## C2N4O4Te3 (C2/c)
HSE06+D3 results
calculated band gap: 1.32 eV

## CoIn<sub>3</sub>Ni<sub>4</sub> (No. 123)
PBEsol results
energy of formation: -0.04 eV/atom

## AgYPo2 (Imma)
PBEsol results
density of states within about 0.4 eV of the Fermi level: 0.249 states/eV per atom
energy relative to the R-3m order: 25.53 meV/atom

## PuAl<sub>3</sub> (No. 221), +1.5% (001) biaxial strain
r2SCAN results
volume: 19.2 Å³/atom

## SrBi<sub>2</sub>O<sub>4</sub> (No. 12)
r²SCAN+D3(BJ) results
mean electron mass: 0.45 m_e

## CaAg<sub>2</sub>GeS<sub>4</sub> (No. 121), [001] axis strained uniaxially by -1%
HSE06 results
lattice constant a: 7.011 Å
lattice constant c: 7.101 Å
density: 4.345 g/cm³
mean distance to the nearest neighbour: 2.397 Å
shortest distance from S to its first shell of neighbours: 2.211 Å
longest distance from S to its first shell of neighbours: 2.211 Å

## TaWIr6 (P-6m2)
optB88-vdW results
density of states within about 0.2 eV of the Fermi level: 0.483 states/eV per atom

## FeRuPt<sub>4</sub>Ni<sub>4</sub> (No. 99), +1.5% (110) biaxial strain, out-of-plane dimension fixed
r2SCAN results
density of states within about 0.2 eV of the Fermi level: 0.988 states/eV per atom
spin polarisation near the Fermi level: -41.57 %
largest spin moment on one atom: 3.155 μB

## Hf<sub>3</sub>Zr<sub>3</sub>PtSb<sub>2</sub> (No. 189), +2% (0001) biaxial strain
PBEsol results
remark: doubtful
energy relative to the unstrained cell: 12.26 meV/atom

## C<sub>4</sub>H<sub>12</sub>F<sub>4</sub>O<sub>2</sub>Se<sub>2</sub>Sn<sub>2</sub> (No. 2), at p = 2 GPa
HSE06+BSE results
binding energy of the lowest direct exciton: 1.212 eV
energy of the lowest bright exciton: 3.639 eV
refractive index at 589 nm with excitons: 2.039

## Cd<sub>3</sub>STe<sub>2</sub> (No. 44)
evGW@r²SCAN results
calculated smallest direct gap: 1.707 eV

## Cd<sub>5</sub>Zn<sub>3</sub>Se<sub>6</sub>Te<sub>2</sub> (No. 160)
r2SCAN results
volume: 28.0 Å³/atom

## Co2Ni3Pt5Cu6 (P1), P1 order with 62% unlike pairs
HSE06 results
density of states within about 0.4 eV of the Fermi level: 0.306 states/eV per atom
spin polarisation near the Fermi level: -15.41 %
largest spin moment on one atom: 2.357 μB

## Pt<sub>2</sub>Zn<sub>4</sub>GaSi (No. 189)
r2SCAN results
density of states within about 0.4 eV of the Fermi level: 0.141 states/eV per atom
energy relative to the P-6m2 order: -17.25 meV/atom

## Ba<sub>4</sub>PbO<sub>5</sub> (No. 87)
MACE-MPA-0 (machine-learned potential) results
bulk modulus: 69 GPa

## C<sub>6</sub>H<sub>6</sub>N<sub>4</sub>O<sub>2</sub> (No. 2)
r²SCAN+D3(BJ) results
longest distance from N to its first shell of neighbours: 1.338 Å

## TaZnAl<sub>2</sub> (No. 123)
MACE-MPA-0 (machine-learned potential) results
energy of formation: -0.17 eV/atom

## Y<sub>3</sub>O<sub>4</sub>At (No. 123)
HSE06 results
volume: 18.4 Å³/atom

## InFeB<sub>2</sub>O<sub>6</sub> (No. 148), up-up-down spin configuration
HSE06 results
calculated band gap: 3.69 eV

## Si<sub>7</sub>C<sub>6</sub>Ge (No. 160)
r²SCAN-L results
density of states within about 0.4 eV of the Fermi level: 0.130 states/eV per atom

## Cr2B (I4/mcm), +2% uniaxial strain along [001]
WC results
density of states within about 0.2 eV of the Fermi level: 0.862 states/eV per atom
energy relative to the unstrained cell: 4.030 meV/atom
uniaxial stress, positive in tension: 7.603 GPa

## delafossite cuprous ferrite (No. 166)
r2SCAN results
net moment: 1.25 μB/atom
experimental value: saturation moment per atom 1.25 μB (delafossite, rhombohedral, powder, in a saturating field, 8 K, pulsed-field magnetization)

## Mg<sub>2</sub>ZnS<sub>2</sub>Se (No. 107)
r2SCAN results
energy of formation: -1.25 eV/atom

## Nb<sub>2</sub>Ta<sub>4</sub>Mo<sub>3</sub> (No. 164)
AM05 results
calculated band gap: 0.00 eV